DFT results

[PBEsol] monoclinic SnCO4 (space group Cc), +1% biaxial strain in the (001) plane: average volume per atom = 12.1 Å^3/atom
[PBEsol] orthorhombic Ga2InSc2La2N7 (space group Imm2), on the lattice of Y2Sc2InGa2N7 (remark: doubtful: the gap is so narrow that the bands may be inverted): CBM effective mass = 1.14 mₑ
[MACE-MPA-0 (machine-learned potential)] orthorhombic AlGa2NAs2 (space group Imm2) (remark: without LO-TO splitting): ω_max(Γ) = 409 1/cm
[HSE06@PBE] rhombohedral AlYO3 (space group R-3c), -1.5% biaxial strain in the (0001) plane: calculated electronic band gap = 7.04 eV
[GW (G0W0 from PBE)] tetragonal HgCdBr4 (space group P-4m2), +0.75% biaxial strain in the (001) plane: calculated minimum direct energy gap = 3.132 eV
[TPSS] rhombohedral Al2Ni5Pt (space group R-3m): calculated electronic band gap = 0.00 eV
[SCAN] rock-salt TiN (space group Fm-3m): average volume per atom = 9.5 Å^3/atom [measured: volume = 9.51 Å³/atom (diffraction)]
[MACE-MPA-0 (machine-learned potential)] Mg4CdO5 (space group R-3m): minimum optical phonon frequency ω_min at the Γ point (imaginary modes negative) = 90.18 1/cm
[PBE] orthorhombic AlGaAs2 (space group C222), +1.5% biaxial strain in the (010) plane: E(ε) − E(0) = 3.374 meV atom⁻¹, average of the two in-plane principal stresses (tension taken as positive) = 1.509 GPa
[PBE+U] orthorhombic Fe2NaF7 (space group Cmmm): a-axis lattice constant = 6.405 Å, unit cell dimension b = 10.25 Å, cell length c = 3.875 Å
[PBE] hexagonal HfC (space group P6_3/mmc): average volume per atom = 13.3 Å^3/atom
[PBEsol] rhombohedral GaInPAs (space group R3m), -1% biaxial strain in the (0001) plane: minimum optical phonon frequency ω_min at the Γ point (imaginary modes negative) = 52.04 1/cm